Computed values

- tetragonal rutile O2Sn: DFT-LDA (remark: without LO-TO splitting) highest Γ-point phonon frequency 746 cm-1; vs measured: highest zone-centre phonon = 776 cm⁻¹ (rutile, B2g Raman)
- wurtzite BP: DFT (r2SCAN) average electron effective mass 0.34 m0; vs measured: BP (zincblende, F-43m): electron mass = 0.67 m_e (300 K)
- C4GePb3 (R3m, No. 160), at 15 GPa: DFT (PBE) volume 14.9 A^3/atom
- ordered NiSi0.25Ge0.75 (Pm, No. 6), +2% uniaxial strain along [010]: DFT (PBE) N(E) within ~0.2 eV of EF 0.290 states/eV per atom, uniaxial tensile stress (negative in compression) 1.484 GPa
- ordered W0.5Mo0.5 (Cmmm, No. 65), +3% biaxial strain in the (010) plane: CHGNet 0.3.0 (machine-learned potential) energy relative to the unstrained structure 24.16 meV per atom, avg. in-plane stress (+ = tension) 7.441 GPa
- MnNiF4 (Cmmm), on the lattice of FeNiF4: DFT (PBE) magnetic moment per atom 1.15 Bohr magnetons per atom
- GaAl2N3 (Immm), +0.8% uniaxial strain along [100]: DFT (PBEsol) volume 8.7 A^3/atom
- LaO3Sc (P3m1, No. 156): GW (G₀W₀@PBE) (remark: doubtful: the step to a band edge, which was taken from another method's bands, may not hold here) calculated band gap Eg 5.40 eV; vs measured: LaO3Sc (Pnma): band gap = 6.0 eV (onset of optical conductivity)